First-principles data

hybrid DFT (HSE06) gives orthorhombic S<sub>8</sub>TiZr<sub>3</sub> (Cmmm, #65) a calculated band-gap energy of 0.98 eV.
When unstrained Cu2GeS3 (Cc) is measured, the band gap is 1.59 eV (exciton photoluminescence). MS1 gives monoclinic Cu2GeS3 (Cc) (-2% biaxial strain in the (100) plane) a calculated band-gap energy of 0.62 eV.
MS-B86bl predicts that monoclinic HfNi<sub>3</sub>P<sub>4</sub>PdTi<sub>2</sub> (Pm, #6) (at 2 GPa) has an electronic density of states near the Fermi level (within about 0.4 eV) of 0.338 states/eV per atom.
HSE06@PBE gives KAuH2S2 (Pm) (on the lattice of RbAuH2S2) a calculated direct gap E<sub>g</sub>,dir of 2.277 eV.